| compound | symmetry | system | method | remark | result | measured |
|---|---|---|---|---|---|---|
| CsAg2Cl3 | Immm | on the lattice of RbAg2Cl3 | DFT (LDA) | - | computed E_g (direct) 2.038 eV | - |
| ordered CdSe0.25Te0.75 | P-4m2 | - | DFT-PBEsol | - | computed E_g (direct) 0.517 eV | - |
| Li2HgSiS3Te | Cm | - | DD-RSH-CAM | - | computed E_g (direct) 2.777 eV | - |
| Cs3NaMoWO8 | P3m1 | - | DFT-HSE06 | - | computed E_g (direct) 6.397 eV | - |
| ferroelectric orthorhombic zirconia | - | - | DSH | - | computed E_g (direct) 6.626 eV | ZrO2 (monoclinic, P21/c): smallest direct gap = 5.3 eV (electron energy loss spectroscopy) |
| chalcopyrite GaP0.5As0.5 | I-42d | - | evGW0@PBEsol | - | computed E_g (direct) 2.021 eV | GaP0.5As0.5 (alloy, F-43m): smallest direct gap = 2.04 eV (polycrystal, 1e+17 carriers per cm³, 300 K, electroreflectance) |
| CuSiSbS | R3m | on the lattice of CuSiAsS | DFT-HSE06 | - | computed E_g (direct) 1.758 eV | - |
| Cu2SnS3 (dicopper tin trisulfide) | Imm2 | - | DFT-HSE06 | doubtful | computed E_g (direct) 0.597 eV | - |
| LaAlSeS | Pm | +1.6% biaxial strain in the (001) plane | rSCAN | - | computed E_g (direct) 1.170 eV | - |
| zinc blende mercury sulfide | - | - | HSE06+D3(BJ) | - | computed E_g (direct) 0.429 eV | HgS (F-43m): optical gap = 0.54 eV (film, absorption edge from transmission and reflection) |
| Ga2AlPAs2 | Imm2 | - | DFT-HSE06 | - | computed E_g (direct) 2.006 eV; reciprocal of the direction-averaged inverse hole effective mass 0.228 mₑ | - |
| antiperovskite Ca3SnO | Pm-3m | +2.25% biaxial strain in the (110) plane | DFT-HSE06 | - | computed E_g (direct) 0.359 eV; strain energy 9.768 meV/atom; direction-averaged in-plane stress σ_ip (positive for tension) 2.967 GPa | - |
| HfSSe | P3m1 | at 4 GPa | PBEsol0 | - | computed E_g (direct) 2.446 eV | - |
| Cs2SrCdCl6 | Fm-3m | +1.6% biaxial strain in the (110) plane, other dimensions held | DD-PBE0 | - | computed E_g (direct) 7.296 eV | - |
| KHBrI | Pm | - | GW (G0W0 from HSE06) | - | computed E_g (direct) 6.532 eV | - |
| Na2Pd3O4 | Immm | - | DFT-HSE06 | - | computed E_g (direct) 1.968 eV | - |